Calculated properties

Q: What does r2SCAN meta-GGA give for trigonal Ta₃Nb₂CN₄ [P3m1, trigonal]?
A: The density of states within about 0.2 eV of the Fermi level is 0.288 states/eV per atom.

Q: What does DFT-LDA give for rhombohedral Co₃Ni [R3̄m, rhombohedral] ((0001) plane strained biaxially by +3%)?
A: The density of states within about 0.2 eV of the Fermi level is 1.232 states/eV per atom, the mean Fermi velocity is 2.739 10⁵ m/s, the spin polarisation near the Fermi level is -72.65 % and the largest spin moment on one atom is 1.600 μB.

Q: What does MVS give for orthorhombic Ba₂InP₂ [Cmc2₁, orthorhombic] ((001) plane strained biaxially by +0.5%) (remark: doubtful)?
A: The density of states within about 0.2 eV of the Fermi level is 0.284 states/eV per atom.

Q: What does r2SCAN+rVV10 give for hexagonal SnSTe [P6̄m2, hexagonal]?
A: The density of states within about 0.2 eV of the Fermi level is 0.379 states/eV per atom.

Task: estimate the PBEsol+SOC result for FeAl [Pm-3m].
Answer: density of states within about 0.2 eV of the Fermi level 1.129 states/eV per atom, largest spin moment on one atom 0.695 μB, largest orbital moment on one atom, in size 0.043 μB and energy relative to the Pnma structure -94.48 meV/atom
When it is measured, the ordered moment is 0 μB (for Fe).

Q: What does optPBE-vdW give for monoclinic CuAg₂Sn₄ [C2/m, monoclinic]?
A: The density of states within about 0.2 eV of the Fermi level is 0.368 states/eV per atom.

Task: estimate the BLYP result for NbNi2 [Immm] (+3.6% shear strain between [001] and [100]).
Answer: density of states within about 0.2 eV of the Fermi level 0.717 states/eV per atom and mean Fermi velocity 3.928 10⁵ m/s

Task: estimate the DFT (PBEsol) result for tetragonal WRhNi₂ [I4/mmm, tetragonal] (-1.5% equibiaxial strain in (100), other strain components zero).
Answer: density of states within about 0.2 eV of the Fermi level 0.681 states/eV per atom, mean Fermi velocity 3.366 10⁵ m/s, energy relative to the unstrained cell 10.99 meV/atom and mean in-plane stress, positive in tension -9.919 GPa

Task: estimate the DFT (PBEsol) result for NiCd8 [I4/mmm].
Answer: density of states within about 0.2 eV of the Fermi level 0.395 states/eV per atom

Q: What does r2SCAN meta-GGA give for SrCaIrPtSn4 [Amm2] (+0.5% biaxial strain in the (001) plane)?
A: The density of states within about 0.2 eV of the Fermi level is 0.372 states/eV per atom, the energy relative to the unstrained cell is 0.664 meV/atom and the mean in-plane stress, positive in tension is 0.843 GPa.

Q: What does DFT (PBEsol) give for orthorhombic Fe₅Pt₄Pd [Pmmm, orthorhombic] (pressurized to 4 GPa)?
A: The density of states within about 0.2 eV of the Fermi level is 0.634 states/eV per atom, the spin polarisation near the Fermi level is -37.35 % and the largest spin moment on one atom is 2.848 μB.

Task: estimate the DFT (PBEsol) result for tetragonal DyCuNiGe₂ [I4̄m2, tetragonal] (remark: doubtful).
Answer: density of states within about 0.2 eV of the Fermi level 1.863 states/eV per atom

Q: What does DFT (PBEsol) give for orthorhombic La₄AsTe₃ [Cmmm, orthorhombic]?
A: The density of states within about 0.2 eV of the Fermi level is 0.513 states/eV per atom.

Q: What does TM give for Sr3Ni [P6322] (remark: doubtful: the average over energy may be far from the value at the Fermi level itself, and can even change the other way)?
A: The density of states within about 0.2 eV of the Fermi level is 0.591 states/eV per atom.

Task: estimate the r2SCAN+rVV10 result for monoclinic NbMn₂S₆ [C2/m, monoclinic].
Answer: density of states within about 0.2 eV of the Fermi level 0.327 states/eV per atom, spin polarisation near the Fermi level -61.03 %, shear modulus (Hill average) 27.71 GPa, Young's modulus (Hill average) 67.63 GPa, largest spin moment on one atom 2.876 μB and Poisson's ratio (Hill average) 0.220

Task: estimate the DFT (PBEsol) result for tetragonal LuPt₅As [P4/mmm, tetragonal].
Answer: density of states within about 0.2 eV of the Fermi level 0.249 states/eV per atom, shear modulus (Hill average) 73.85 GPa, Young's modulus (Hill average) 198.2 GPa, elastic constant C11 290.3 GPa, elastic constant C12 185.8 GPa and elastic constant C13 156.2 GPa

Task: estimate the BEEF-vdW result for orthorhombic Co₂Ni₃ [Immm, orthorhombic] (cell parameters taken from Rh₂Ni₃).
Answer: density of states within about 0.2 eV of the Fermi level 1.334 states/eV per atom, spin polarisation near the Fermi level -76.39 % and largest spin moment on one atom 1.810 μB

Task: estimate the DFT (PBEsol) result for hexagonal Zr₄GaSiC₂ [P6̄m2, hexagonal] (+2.4% equibiaxial strain in (101̄0), other strain components zero).
Answer: density of states within about 0.2 eV of the Fermi level 0.354 states/eV per atom, energy relative to the unstrained cell 19.14 meV/atom and mean in-plane stress, positive in tension 7.547 GPa

Q: What does r2SCAN+rVV10 give for trigonal CoTiN₂ [P3m1, trigonal]?
A: The density of states within about 0.2 eV of the Fermi level is 0.455 states/eV per atom and the mean Fermi velocity is 3.003 10⁵ m/s.

Task: estimate the r2SCAN+rVV10 result for TiCr2S6 [C2/m] (+0.75% uniaxial strain along [010]).
Answer: density of states within about 0.2 eV of the Fermi level 0.399 states/eV per atom, spin polarisation near the Fermi level 51.93 %, largest spin moment on one atom 2.539 μB, energy relative to the unstrained cell 0.353 meV/atom and uniaxial stress, positive in tension 0.870 GPa

Q: What does LAK give for tetragonal Zn₂GePbAs₄ [I4̄2m, tetragonal]?
A: The density of states within about 0.2 eV of the Fermi level is 0.037 states/eV per atom.

Task: estimate the rev-vdW-DF2 result for monoclinic PtZrSe₃Te [Pm, monoclinic] ([001] axis strained uniaxially by -0.75%).
Answer: density of states within about 0.2 eV of the Fermi level 0.215 states/eV per atom, energy relative to the unstrained cell 0.343 meV/atom and uniaxial stress, positive in tension -0.596 GPa

Task: estimate the PBEsol+SOC result for tetragonal Ag₂CoAl₃ [P4/mmm, tetragonal].
Answer: density of states within about 0.2 eV of the Fermi level 0.336 states/eV per atom, largest spin moment on one atom 0.641 μB and largest orbital moment on one atom, in size 0.026 μB

Q: What does r2SCAN+rVV10 give for Sc2CoAlGe [C2/m]?
A: The density of states within about 0.2 eV of the Fermi level is 0.615 states/eV per atom.